r2SCAN meta-GGA run on monoclinic SrGaTaO5(110) [No. 15] finished: surface energy = 1.17 J/m²
r2SCAN meta-GGA run on CeRuGa2 [P21/m] finished: energy of formation = -0.67 eV per atom
r²SCAN+rVV10 run on hexagonal Sb2Si3O9 [No. 176] finished: volume = 13.4 Å³ per atom
r2SCAN meta-GGA run on cubic Li2O [No. 225] finished: shear modulus = 76 GPa, Young's modulus = 177 GPa [measured: Young's modulus 140 GPa (ceramic)]
HSE06 hybrid DFT run on tetragonal Cd2OTe [No. 122] finished: calculated band gap = 0.48 eV
r2SCAN meta-GGA run on keatite (SiO2) [No. 96], H interstitial (H_i) finished: binding energy of one added H atom = -2.39 eV, volume that one added H atom takes up = -3.0 Å³, change of the cell's net moment with one H atom added = 1 μB
an estimate of Ce³⁺'s light (r²SCAN+U ΔSCF and a learned potential's force constants, scaled to measurement) run on BaCdCl4 [I41/a] finished: estimated energy of Ce³⁺'s 5d-4f emission = 3.69 eV
r2SCAN meta-GGA run on tetragonal TiFeCo4Si2 [No. 123] finished: shear modulus = 122 GPa, Young's modulus = 310 GPa
HSE06 hybrid DFT run on AlN [F-43m] finished: calculated band gap = 4.56 eV [measured: band gap 5.34 eV (zincblende)]
r2SCAN meta-GGA run on triclinic Be8Cd8Ge16BiP31(10-1) [No. 1] (remark: may be polar) finished: surface energy = 0.88 J/m²
HSE06+D3 run on AlSiTe [R-3m] finished: calculated band gap = 1.28 eV
r2SCAN meta-GGA run on monoclinic La2Pd2Al [No. 15] finished: volume = 23.2 Å³ per atom
r2SCAN meta-GGA run on Ta5Mo3 [P4/mmm] finished: shear modulus = 61 GPa, Young's modulus = 168 GPa
RPBE run on ZrNbC2 [R-3m], (10-14) surface finished: adsorption energy of whole H2O in RPBE = -0.39 eV
r2SCAN meta-GGA run on tetragonal SmPt3B [No. 99] finished: shear modulus = 66 GPa, Young's modulus = 177 GPa
r2SCAN meta-GGA run on Fe11Co5 [P4/mmm], (210) surface finished: surface energy = 2.82 J/m²